Benchmark for Na3AgS2 (Ibam)

Volume
- calculated, HSE06: 23.34 Å³/atom
- calculated, PBEsol: 22.75 Å³/atom
- calculated, r2SCAN: 23.04 Å³/atom
- calculated, RPBE: 25.17 Å³/atom
- calculated, SevenNet-l3i5 (machine-learned potential): 23.73 Å³/atom
- calculated, rev-vdW-DF2: 23.13 Å³/atom
- calculated, r2SCAN+rVV10: 22.65 Å³/atom
- calculated, r2SCANh: 23.04 Å³/atom
- calculated, PBE: 23.75 Å³/atom
- expt.: 23.06 Å³/atom (diffraction)